{"compound": "MoReTe4", "space_group": "P-6m2, No. 187", "method": "r2SCAN+rVV10", "magnetization M [μ_B/atom]": 0.2}
{"compound": "hafnia (HfO2)", "space_group": "P4_2/nmc, No. 137", "system": "+2% (110) biaxial strain, out-of-plane dimension fixed", "experimental value": "unstrained HfO2 (amorphous): band gap 5.7 eV (electron energy loss spectroscopy)", "method": "GW (G0W0@PBE)", "theoretical VBM–CBM gap [eV]": 6.3}
{"compound": "HfTa2C3", "space_group": "Cmmm", "method": "LDA", "remark": "doubtful: it includes the strain energy of another functional's geometry", "heat of formation [eV per atom]": -0.8}
{"compound": "WTa5C6", "space_group": "Cmmm, No. 65", "system": "-1% [001] uniaxial strain", "method": "PET-OMAD-S (machine-learned potential)", "mean atomic volume [Å³/atom]": 11}
{"compound": "Ni3Fe2Mn", "space_group": "Pmma, No. 51", "system": "-1.5% [001] uniaxial strain", "method": "PBE", "mean atomic volume [Å³/atom]": 12}
{"compound": "ordered ZnSe0.4Te0.6", "space_group": "I-4m2, No. 119", "system": "+3% [001] uniaxial strain", "method": "PBE", "mean atomic volume [Å³/atom]": 27}
{"compound": "sodium lanthanum sulfide (NaLaS2)", "space_group": "R-3m, No. 166", "system": "pressurized to 4.5 GPa", "method": "GW (G0W0@PBE)", "theoretical VBM–CBM gap [eV]": 3.2}
{"compound": "Al5Y3N8", "space_group": "Cmm2, No. 35", "method": "LDA", "hole effective mass (harmonic mean over directions) [m0]": 0.450}
{"compound": "LiInSn2O6", "space_group": "Pmm2", "system": "-1.5% biaxial strain in the (001) plane", "method": "HSE06", "theoretical VBM–CBM gap [eV]": 2.5}
{"compound": "ordered In0.5Ga0.5As0.5Sb0.5", "space_group": "Pmm2, No. 25", "method": "PBE+D4", "theoretical VBM–CBM gap [eV]": 0.0}
{"compound": "ordered Zr0.25Ti0.75Si", "space_group": "Cc, No. 9", "system": "+1.5% biaxial strain parallel to (001)", "method": "r²SCAN", "mean atomic volume [Å³/atom]": 16}
{"compound": "ordered Hf0.4Zr0.2Ti0.4O2", "space_group": "R3m, No. 160", "method": "PET-OMat-S (machine-learned potential)", "min. optical phonon freq. at Γ (imag. as negative) [cm⁻¹]": -176.1}
{"compound": "LiNbO3-type ZnSnO3", "space_group": "R3c", "method": "SevenNet-l3i5 (machine-learned potential)", "energy difference ΔE with respect to the C2/m phase [meV/atom]": -15.38}
{"compound": "NbScCa2O6", "space_group": "P4/mmm, No. 123", "method": "SevenNet-l3i5 (machine-learned potential)", "remark": "without LO-TO splitting", "highest phonon wavenumber at q = 0 (without LO–TO splitting) [cm⁻¹]": 782}
{"compound": "ZrSeTe", "system": "two-dimensional crystal, under an in-plane biaxial strain of +2%", "method": "PW91", "ionisation energy [eV]": 4.9}
{"compound": "SiC3", "space_group": "P-4m2, No. 115", "system": "+3% biaxial strain parallel to (001)", "method": "GFN1-xTB (tight binding)", "theoretical minimum direct energy gap [eV]": 3.009}
{"compound": "VSe2", "system": "sheet, +1% biaxial strain in its plane", "method": "r²SCAN", "remark": "not the ground state; doubtful", "work function Φ [eV]": 5.4}
{"compound": "δ-tantalum nitride", "experimental value": "TaN (P6/mmm): volume 11.31 Å³/atom (diffraction)", "method": "rVV10", "mean atomic volume [Å³/atom]": 11}
{"compound": "Cr3Zr10Ge", "space_group": "Ama2, No. 40", "method": "PBE", "unit-cell edge length a [Å]": 8.701, "unit-cell parameter b [Å]": 15.14, "lattice parameter c [Å]": 8.744}
{"compound": "rubidium cadmium fluoride (RbCdF3)", "space_group": "Pm-3m, No. 221", "system": "in the CsCdF3 lattice", "method": "PBE", "mean nearest-neighbor separation [Å]": 2.468, "average Rb-site bond length (12 nearest neighbors) [Å]": 3.223}
{"compound": "Al2TeSe", "system": "sheet", "method": "r²SCAN", "remark": "doubtful", "ionisation energy [eV]": 5.6}
{"compound": "SmPd2Ga2", "space_group": "I4/mmm", "experimental value": "a = 4.217, c = 10.414 Å (298 K, diffraction)", "method": "PBE", "unit-cell edge length a [Å]": 4.256, "lattice parameter c [Å]": 10.82, "calculated density [g/cm³]": 8.519, "mean nearest-neighbor separation [Å]": 2.689}
{"compound": "cubic aluminum nitride", "space_group": "F-43m, No. 216", "experimental value": "AlN (P63mc): Poisson's ratio 0.25 (ceramic, hot-pressed), Knoop hardness 11.8 GPa (ceramic), longitudinal speed of sound 10.4 km/s; AlN (wurtzite, P63mc): transverse speed of sound 6333 m/s, Debye temperature 950 K (0 K, calorimetric)", "method": "TPSS", "Poisson's ratio ν_H in the Hill approximation": 0.249, "H_V (empirical estimate) [GPa]": 18.30, "longitudinal wave speed c_L in a polycrystal [km/s]": 10.60, "transverse sound velocity v_t of the polycrystalline aggregate [km/s]": 6.130, "Debye characteristic temperature from elastic data [K]": 923.6}
{"compound": "MgCu2O4", "space_group": "R3m", "method": "PBE", "calculated density [g/cm³]": 4.853, "mean nearest-neighbor separation [Å]": 1.952, "unit-cell edge length a [Å]": 5.957, "lattice parameter c [Å]": 14.39, "shortest distance between copper and a neighbouring atom [Å]": 1.887}
{"compound": "B20 RuGe", "space_group": "P213", "system": "at 4 GPa", "experimental value": "RuGe (B20 cubic, P213) at ambient pressure: band gap 0.15 eV (ceramic, electrical resistivity)", "method": "SCAN", "theoretical VBM–CBM gap [eV]": 0.2}
{"compound": "GaIn2LuO6", "space_group": "R3, No. 146", "method": "PBEsol", "CBM effective mass [m0]": 0.25}
{"compound": "ZrSi3C2Ge2", "space_group": "Pm, No. 6", "method": "LAK", "remark": "doubtful: it includes the strain energy of another functional's geometry", "heat of formation [eV per atom]": 0.1}
{"compound": "CdGe2SnO5", "space_group": "P3m1", "system": "on the lattice of MgGe2SnO5", "method": "LDA+U", "DOS near E_F (about ±0.2 eV) [states/eV per atom]": 0.121}
{"compound": "Heusler Co2FeGe", "space_group": "Fm-3m, No. 225", "system": "pressurized to 10 GPa", "experimental value": "Co2FeGe (Fm-3m) at ambient pressure: a = 5.743 Å (powder X-ray diffraction)", "method": "PBE", "unit-cell edge length a [Å]": 5.643, "calculated density [g/cm³]": 9.105, "mean nearest-neighbor separation [Å]": 2.444, "shortest Ge–X distance (X in the first shell) [Å]": 2.444, "distance from germanium to the furthest atom in its first coordination sphere [Å]": 2.444, "volumetric strain [%]": -4.734}
{"compound": "CdAlInO4", "space_group": "R3m, No. 160", "method": "SevenNet-0 (machine-learned potential)", "second-order elastic constant C44 [GPa]": 24.62, "Poisson's ratio ν_H in the Hill approximation": 0.389, "longitudinal wave speed c_L in a polycrystal [km/s]": 5.701, "transverse sound velocity v_t of the polycrystalline aggregate [km/s]": 2.426, "Debye characteristic temperature from elastic data [K]": 349.6}
{"compound": "Si2CGe", "space_group": "R3m, No. 160", "system": "-0.5% biaxial strain parallel to (0001)", "method": "GFN1-xTB (tight binding)", "mean atomic volume [Å³/atom]": 16}
{"compound": "Ti6CN5", "space_group": "P2/m, No. 10", "system": "+1.5% [010] uniaxial strain", "method": "r²SCAN", "E_strain [meV/atom]": 2.961, "uniaxial normal stress (compression negative) [GPa]": 6.914}